Calculated properties

With the RPA on formation and cohesion (on r2SCAN's orbitals), we obtain for Ca3Ga2Sn2 (Immm) a cohesive energy by the RPA of 3.00 eV per atom.
With DFT (r2SCAN), we obtain for CuPt-ordered Ga<sub>0.5</sub>Al<sub>0.5</sub>As(11-20) surface (remark: on (11−20), O next to Al, H to As) a barrier to splitting adsorbed H2O in r2SCAN of 0.62 eV, a transition-state energy for splitting H2O in r2SCAN of -0.7 eV and an energy of H2O's fragments side by side in r2SCAN of -1.42 eV.
With r2SCAN+rVV10, we obtain for Sb<sub>4</sub>As<sub>3</sub> (R-3m) a shear modulus of 29 GPa and a Young's modulus of 70 GPa.
Calculations on oP10-CrB<sub>4</sub> with a learned potential, at 300 K with vibrations, on a structure that the potential relaxed and DFT didn't yield a volume at 300 K with vibrations by a learned potential of 7.40 Å³ per atom. In the lab, CrB4 (Immm) shows a volume of 7.45 Å³/atom (diffraction).
Calculations on AlZn<sub>8</sub>Si<sub>7</sub>Sb<sub>16</sub>(1 0 5) surface (I-4) with DFT (r2SCAN) yield a surface energy of 0.7 J/m2.
Calculations on Zr (P-6m2) (spin polarisation off) with DFT (r2SCAN) yield a formation energy of 0.1 eV/atom.
Calculations on a dilute N solute in TaTiC<sub>2</sub> (P4/mmm) with DFT (r2SCAN) yield a heat of solution of N on C's site of -2.39 eV, a heat of solution of N on C's site at saturation of 0.20 eV and a change of volume by one atom of N on C's site of -1.0 Å³.
With G0W0 from r2SCAN, we obtain for AlAsO<sub>3</sub> (Pnma) a calculated band gap by G0W0 of 5.38 eV.